## Sn$_{6}$C$_{5}$Ge (P3m1, No. 156)
SevenNet-0 (machine-learned potential) results
remark: without LO-TO splitting
highest-frequency Γ mode without LO–TO splitting: 682 cm⁻¹

## CdI2-type PtO$_{2}$, (0001)-plane biaxial strain: +2.4%
DFT-LDA results
remark: without LO-TO splitting
highest-frequency Γ mode without LO–TO splitting: 551 cm⁻¹
expt.: unstrained PtO2 (α, P-3m1): highest zone-centre phonon = 560 cm⁻¹ (Eg, highest of Raman-active modes only, Raman scattering)

## GeSc4Te7 (P-3m1)
rVV10 results
remark: without LO-TO splitting
highest-frequency Γ mode without LO–TO splitting: 236 cm⁻¹

## CdZn$_{4}$SSe$_{4}$ (R3m, No. 160)
DFT (PBE) results
remark: without LO-TO splitting
highest-frequency Γ mode without LO–TO splitting: 300 cm⁻¹

## WTe2, sheet, +1% biaxial strain in its plane
DFT (PBE) results
remark: without LO-TO splitting
highest-frequency Γ mode without LO–TO splitting: 238 cm⁻¹

## Mg$_{2}$AsI (R3m, No. 160), (0001)-plane biaxial strain: +1.5%
DFT (PBEsol) results
remark: without LO-TO splitting
highest-frequency Γ mode without LO–TO splitting: 340 cm⁻¹

## stannite-type Cu$_{2}$ZnGeTe$_{4}$, under uniaxial strain of -1.5% in the [001] direction
PET-OMat-S (machine-learned potential) results
remark: without LO-TO splitting
highest-frequency Γ mode without LO–TO splitting: 213 cm⁻¹

## GaAlP2 (P-4m2)
SevenNet-l3i5 (machine-learned potential) results
remark: without LO-TO splitting
highest-frequency Γ mode without LO–TO splitting: 393 cm⁻¹

## ordered Sn$_{0.5}$Ge$_{0.5}$O$_{2}$ (I$\bar{4}$m2, No. 119), under uniaxial strain of +2.4% in the [001] direction
r2SCAN meta-GGA results
remark: without LO-TO splitting
highest-frequency Γ mode without LO–TO splitting: 824 cm⁻¹

## ordered Ga$_{0.25}$Al$_{0.75}$N (P3m1, No. 156)
DFT (PBEsol) results
remark: without LO-TO splitting
highest-frequency Γ mode without LO–TO splitting: 806 cm⁻¹

## cubic perovskite KMgF$_{3}$, (001)-plane biaxial strain: +1.2%
DFT (PBE) results
remark: without LO-TO splitting
highest-frequency Γ mode without LO–TO splitting: 450 cm⁻¹
expt.: unstrained KMgF3 (cubic perovskite, Pm-3m): highest zone-centre phonon = 498 cm⁻¹ (highest of three infrared-active f1u modes, infrared absorption)

## HfMoN$_{2}$F$_{2}$ (P$\bar{4}$m2, No. 115)
SevenNet-l3i5 (machine-learned potential) results
remark: without LO-TO splitting
highest-frequency Γ mode without LO–TO splitting: 588 cm⁻¹

## trigonal Te (P3121)
DFT-LDA results
remark: without LO-TO splitting
highest-frequency Γ mode without LO–TO splitting: 124 cm⁻¹
expt.: highest zone-centre phonon = 142 cm⁻¹ (Raman)

## AuScO$_{3}$ (C2/c, No. 15)
SevenNet-l3i5 (machine-learned potential) results
remark: without LO-TO splitting
highest-frequency Γ mode without LO–TO splitting: 590 cm⁻¹

## Cd$_{6}$Se$_{5}$Te (Cm, No. 8)
MACE-MPA-0 (machine-learned potential) results
remark: without LO-TO splitting
highest-frequency Γ mode without LO–TO splitting: 181 cm⁻¹

## rutile HfO$_{2}$, -3% strain along [100], no Poisson relaxation
DFT (PBEsol) results
remark: without LO-TO splitting
highest-frequency Γ mode without LO–TO splitting: 835 cm⁻¹
expt.: unstrained HfO2 (P21/c): highest zone-centre phonon = 773 cm⁻¹ (Raman scattering)

## Cr3Si-type Mo$_{3}$Os, (001)-plane biaxial strain: +2.4%
r2SCAN meta-GGA results
remark: without LO-TO splitting
highest-frequency Γ mode without LO–TO splitting: 254 cm⁻¹

## BN (Fmm2, No. 42), -3% strain along [010], no Poisson relaxation
GFN1-xTB (tight binding) results
remark: without LO-TO splitting
highest-frequency Γ mode without LO–TO splitting: 1255 cm⁻¹
expt.: unstrained BN (hexagonal, AA' stacking, P63/mmc): highest zone-centre phonon = 1366 cm⁻¹ (Raman spectroscopy)

## PbHgI$_{4}$ (R$\bar{3}$m, No. 166)
r2SCAN+rVV10 results
remark: without LO-TO splitting
highest-frequency Γ mode without LO–TO splitting: 131 cm⁻¹

## CsKAgSbCl$_{6}$ (P4$_{2}$/mmc, No. 131)
PET-OMat-S (machine-learned potential) results
remark: without LO-TO splitting
highest-frequency Γ mode without LO–TO splitting: 257 cm⁻¹

## TaRhCo$_{2}$ (P4/mmm, No. 123), (100)-plane biaxial strain: +0.75%
DFT (PBEsol) results
remark: without LO-TO splitting
highest-frequency Γ mode without LO–TO splitting: 253 cm⁻¹

## AlB$_{2}$ (P6/mmm, No. 191), (10$\bar{1}$0)-plane biaxial strain: +0.75%
WC results
remark: without LO-TO splitting
highest-frequency Γ mode without LO–TO splitting: 999 cm⁻¹
expt.: unstrained AlB2 (hexagonal AlB2-type, P6/mmm): highest zone-centre phonon = 980 cm⁻¹ (Raman scattering)

## ordered Ta$_{0.5}$Nb$_{0.5}$N (P$\bar{6}$m2, No. 187)
DFT (PBEsol) results
remark: without LO-TO splitting
highest-frequency Γ mode without LO–TO splitting: 618 cm⁻¹

## ordered In$_{0.75}$Ga$_{0.25}$Sb (P$\bar{4}$3m, No. 215)
DFT (PBE) results
remark: doubtful; without LO-TO splitting
highest-frequency Γ mode without LO–TO splitting: 176 cm⁻¹